Simulation summary

Within TPSS, PtK2IBr3 in Amm2 is found to have an electron band mass of 0.65 m0.
Within HSE, a (010) slab of Li2KSb (slab thickness of about 14 Å, indexed in the ordered cell, Li atoms nearest the surface replaced with Ag) is found to have a calculated electronic band gap of 1.5 eV.
Within HSE12, a (10-10) slab of Ba3Na3AsSb2 (thickness ≈ 7 Å, indices referred to the ordered cell) is found to have an IP of 3.2 eV.
Within rev-vdW-DF2+U+SOC, TbNi2Ge2 in I4/mmm is found to have a magnetic moment per atom of 1.2 μB/atom.
Sc4CrCuC4 in Cm was studied in GGA-PBEsol, where its formation energy per atom equals -0.4 eV/atom.
Within DFT-LDA, the (100) surface of Sn3Ge2Si in I-4m2 (H-passivated thin film, t = 4.3 Å) is found to have an IP of 4.9 eV.
Within GGA-PBEsol, Ga9Ag2Mg3 in Immm is found to have a K0 of 67 GPa.
Within r²SCAN, RhV in P2/m is found to have a volume of 13 Å³ per atom. As measured, RhV (P4/mmm) has a volume of 13.58 Å³/atom (diffraction).